[PET-OMAD-S (machine-learned potential)] Al4 N1 P3 in Amm2, (001)-plane biaxial strain: +1.5%: volume = 17.7 Å³/atom
[AM05] Cs1 Hg1 O2 Rb1 in I4mm: volume = 25.9 Å³/atom
[HSE06] Al1 As1 B1 N1 in Pmm2: volume = 12.1 Å³/atom
[PBEsol] B2 CoGa, uniaxial strain ε = +1% along [001]: volume = 11.6 Å³/atom; vs experiment: unstrained CoGa (Pm-3m): volume = 11.92 Å³/atom (diffraction)
[GFN1-xTB (tight binding)] zinc-blende beryllium telluride, (110)-plane biaxial strain: +1.2%: volume = 21.8 Å³/atom
[PET-OMAD-S (machine-learned potential)] ditantalum silicide (Ta2Si) in I4/mcm, (001)-plane biaxial strain: +1.5%: volume = 16.1 Å³/atom
[SOGGA] As2 Nb1 P2 Ta1 in Cm: volume = 16.4 Å³/atom
[HSE06] Ir2 Ni1 Pt1 in I-4m2, (001)-plane biaxial strain: +1.5%: volume = 13.6 Å³/atom